We ran r2SCAN meta-GGA on Al7SiSr2 (P-4m2) and found that its cell length a is 4.481 Å and its c is 10.93 Å.

We ran r2SCAN+D3(BJ) on Sb2STe2 (R-3m) and found that its cell length a is 4.153 Å and its c is 29.91 Å. Measurements on it find a = 4.168, c = 29.483 Å.

When Ca3O7V2 (I4/mmm) is calculated with r2SCAN meta-GGA, the cell length a is 3.743 Å, the c is 19.41 Å, the ρ_calc is 4.082 g/cm³, the mean nearest-neighbour (NN) spacing is 2.014 Å and the mean nearest-neighbour (NN) distance of calcium for a coordination number of 9 is 2.592 Å.

We ran HSE06 hybrid DFT on Mg2HgZn2Te5 (Imm2) and found that its cell length a is 4.488 Å, its cell parameter along the b axis is 22.41 Å, its c is 6.379 Å, its ρ_calc is 5.269 g/cm³, its mean nearest-neighbour (NN) spacing is 2.710 Å and its shortest nearest-neighbor distance is 2.662 Å.

When Sb substituting for Te (site 2 of 4) in WMoS2Te2 (Pm) (1 in 8) is calculated with r2SCAN+rVV10, the cell length a is 5.781 Å, the cell parameter along the b axis is 3.313 Å, the c is 13.72 Å, the average bond length at the dopant site (3 nearest neighbors) is 2.783 Å and the relative change in volume per atom is -0.650 %.

When wurtzite magnesium telluride (P63mc) is calculated with r2SCAN meta-GGA, the cell length a is 4.576 Å and the c is 7.456 Å. Measurements on it find a = 4.529, c = 7.345 Å (wurtzite).

When In4SSe2Te3 (Cm) is calculated with rVV10, the cell length a is 7.367 Å, the cell parameter along the b axis is 4.144 Å and the c is 19.80 Å.

When Ga3PdSc2 (P63/mmc) is calculated with r2SCAN meta-GGA, the cell length a is 5.292 Å, the c is 8.396 Å, the ρ_calc is 6.614 g/cm³, the mean nearest-neighbour (NN) spacing is 2.743 Å and the shortest nearest-neighbor distance is 2.588 Å.

When CoCrMgS4 (Imma) is calculated with r2SCAN meta-GGA, the cell length a is 7.029 Å, the cell parameter along the b axis is 7.069 Å and the c is 9.991 Å.

We ran r2SCAN meta-GGA on Hg substituting for In (site 3 of 3) in In2AlAs3 (C2) (12.5% Hg) and found that its cell length a is 13.36 Å, its cell parameter along the b axis is 5.955 Å, its c is 8.405 Å, its average bond length at the dopant site (4 nearest neighbors) is 2.633 Å and its relative change in volume per atom is -0.137 %.

When tin on the magnesium site in chalcopyrite magnesium silicon arsenide (1 in every 10 substituted) is calculated with r2SCAN meta-GGA, the cell length a is 5.985 Å, the c is 10.59 Å, the average bond length at the dopant site (4 nearest neighbors) is 2.834 Å and the relative change in volume per atom is 1.395 %.

We ran r2SCAN meta-GGA on ZrRhZnIn (F-43m) and found that its cell length a is 6.507 Å.

When a slab model of the (100) surface of AuGeTe4 (~10 Å thick, indexed on the ordered crystal's axes) is calculated with DFT (PBEsol), the cell length a is 4.184 Å, the cell parameter along the b axis is 7.084 Å, the mean nearest-neighbour (NN) spacing is 2.779 Å and the z_max − z_min of the atomic positions is 8.177 Å.

We ran r2SCAN meta-GGA on LaZnAsN (P63mc) and found that its cell length a is 4.010 Å, its c is 11.79 Å, its ρ_calc is 5.931 g/cm³, its mean nearest-neighbour (NN) spacing is 2.187 Å and its shortest nearest-neighbor distance is 1.925 Å.

We ran r2SCAN meta-GGA on BaCuTe2 (P4/nmm) and found that its cell length a is 4.910 Å, its c is 10.31 Å, its ρ_calc is 6.090 g/cm³, its mean nearest-neighbour (NN) spacing is 2.838 Å and its mean nearest-neighbour (NN) distance of barium for a coordination number of 14 is 3.819 Å.

When sulfur on the oxygen site in Bi2O2Sr5 (P4/mmm) (1 in every 8 substituted) is calculated with r2SCAN meta-GGA, the cell length a is 5.165 Å, the c is 10.08 Å, the average bond length at the dopant site (5 nearest neighbors) is 2.825 Å and the relative change in volume per atom is 3.223 %.